{"formula": "monoclinic lutetium sesquioxide", "xc": "PBEsol", "remark": "without LO-TO splitting", "ω_max(Γ) [cm-1]": 629, "measured": "Lu2O3 (Ia-3): highest zone-centre phonon 612 cm⁻¹ (Raman)"}
{"formula": "AuAsO4", "sg": "I-4", "xc": "HLE16", "hole effective mass (harmonic mean over directions) [m_e]": 3.902}
{"formula": "Rb3TeF", "sg": "Pm-3m", "xc": "HSE06", "calculated Eg^dir [eV]": 2.973}
{"formula": "Mg2Pd3Zn", "sg": "P4/mmm", "xc": "SevenNet-0 (machine-learned potential)", "remark": "doubtful: it relaxed to a cell whose proportions differ from the given one's by over 8%", "volume [Å³ per atom]": 15.6}
{"formula": "ordered Mg0.5Cd0.5PbP2", "sg": "I-4", "xc": "r2SCAN", "me* [m_e]": 0.04}
{"formula": "Ba2SH2", "sg": "P-3m1", "xc": "PBEsol", "static εr": 10.8}
{"formula": "InAlN2", "sg": "R3m", "case": "+1.5% biaxial strain in the (10-10) plane", "xc": "PBEsol on HSE06 bands with spin–orbit coupling", "isotropically averaged electron mobility μe at 300 K [cm²/(V s)]": 1376, "mean mobility of electrons parallel to the strained plane at T = 300 K [cm²/(V s)]": 1450, "μe at 300 K (⊥ strained plane) [cm²/(V s)]": 1228, "μh (300 K, directional average) [cm²/(V s)]": 71.56, "in-plane averaged hole mobility μh (strained plane, T = 300 K) [cm²/(V s)]": 28.47, "hole mobility μh normal to the plane of strain at 300 K [cm²/(V s)]": 157.7}
{"formula": "Na2CsNbO4", "sg": "I-42m", "case": "-3% equibiaxial strain in (001), other strain components zero", "xc": "vdW-DF3-opt2", "remark": "without LO-TO splitting", "ω_max(Γ) [cm-1]": 806}
{"formula": "ordered Zr0.5Ti0.5N", "sg": "P-6", "xc": "r2SCAN", "volume [Å³ per atom]": 11.8}
{"formula": "trigonal elemental selenium", "sg": "P3121", "case": "(11-20)-plane biaxial strain: +1.6%", "xc": "r2SCAN+D3(BJ)", "strain energy [meV atom⁻¹]": 2.348, "⟨σ∥⟩ (tension positive) [GPa]": 0.882}
{"formula": "IrRhIn2", "sg": "P4/mmm", "xc": "HSE06", "volume [Å³ per atom]": 16.5}
{"formula": "InSiTe3", "sg": "P-31m", "case": "-2.4% uniaxial strain along [1-100], other dimensions held", "xc": "DD-r2SCANH", "calculated band-gap energy [eV]": 1.05}
{"formula": "WNbC2", "sg": "Pmm2", "case": "keeping the WMoC2 lattice", "xc": "PBEsol", "softest optical mode frequency at q = 0 (negative if unstable) [cm-1]": 186.5}
{"formula": "ordered Cs0.75Rb0.25Br0.75I0.25", "sg": "Amm2", "xc": "HSE06", "calculated band-gap energy [eV]": 5.01}
{"formula": "Cu3AsS4", "sg": "P-43m", "case": "P = 0.5 GPa", "xc": "r2SCAN", "lattice constant a [Å]": 5.251, "D_calc [g/cc]": 4.518, "nearest-neighbor distance averaged over all atoms [Å]": 2.269, "average distance from the S site to its 4 nearest neighbors [Å]": 2.274, "measured": "Cu3AsS4 (enargite, Pmn21) at ambient pressure: density 4.4 g/cm³ (specific gravity)"}
{"formula": "BeZnS2", "sg": "P-4m2", "xc": "PET-OMat-S (machine-learned potential)", "remark": "without LO-TO splitting", "ω_max(Γ) [cm-1]": 552}
{"formula": "Pt5Au", "sg": "P4/mmm", "case": "(001)-plane biaxial strain: +2.4%", "xc": "PBEsol", "softest optical mode frequency at q = 0 (negative if unstable) [cm-1]": 53.61}
{"formula": "ScTiZr6Cu4", "sg": "I4mm", "case": "(001)-plane biaxial strain: -2.4%", "xc": "r2SCAN", "softest optical mode frequency at q = 0 (negative if unstable) [cm-1]": 72.69}
{"formula": "In3S2", "sg": "R-3m", "case": "keeping the Sc3S2 lattice", "xc": "PBEsol", "remark": "without LO-TO splitting", "ω_max(Γ) [cm-1]": 234}
{"formula": "IrCuGa4", "sg": "P4/mmm", "xc": "HSE06", "volume [Å³ per atom]": 16.7}
{"formula": "Ti2PtSi2", "sg": "Immm", "xc": "PBEsol", "softest optical mode frequency at q = 0 (negative if unstable) [cm-1]": 131.3, "λ": 0.376, "300 K electron mean free path [nm]": 4.575}
{"formula": "ZrCu2Sn2", "sg": "I4/mmm", "xc": "WC", "electronic density of states near the Fermi level (within about 0.2 eV) [states/eV per atom]": 0.420}
{"formula": "Ba2La4SO7", "sg": "R3m", "case": "(0001)-plane biaxial strain: +3%", "xc": "r2SCAN+SOC", "calculated band-gap energy [eV]": 3.87}
{"formula": "C15 YbCo2", "case": "(001)-plane biaxial strain: +2%", "xc": "r2SCAN", "magnetization M [Bohr magnetons per atom]": 0.99}
{"formula": "Be2Pb2BiSb3", "sg": "C2", "xc": "HSE06", "electronic density of states near the Fermi level (within about 0.2 eV) [states/eV per atom]": 0.059}
{"formula": "Rb2InSbI6", "sg": "R3", "case": "P = 1 GPa", "xc": "mBEEF", "volume [Å³ per atom]": 44.6}
{"formula": "La2InFeO6", "sg": "R-3", "case": "on the lattice of La2GaFeO6", "xc": "optB88-vdW+SOC", "magnetization M [Bohr magnetons per atom]": 0.10}
{"formula": "Ge3Sn", "sg": "C2/m", "xc": "r2SCAN", "volume [Å³ per atom]": 25.8}
{"formula": "ordered CsCuTe0.75Se0.25", "sg": "Cm", "case": "-3% [100] uniaxial strain", "xc": "r2SCAN", "calculated Eg^dir [eV]": 1.800}
{"formula": "Mg2SO", "sg": "Cmmm", "xc": "r2SCAN+D3(BJ)-ATM", "softest optical mode frequency at q = 0 (negative if unstable) [cm-1]": 58.90, "average ε∞": 3.423, "orientationally averaged refractive index in the long-wavelength limit": 1.850}
{"formula": "TeS2", "sg": "R-3m", "case": "+2.4% uniaxial strain along [11-20]", "xc": "HSEsol", "calculated Eg^dir [eV]": 0.967}
{"formula": "InSbTe2Se", "sg": "P21/m", "xc": "SCAN+rVV10", "volume [Å³ per atom]": 33.8}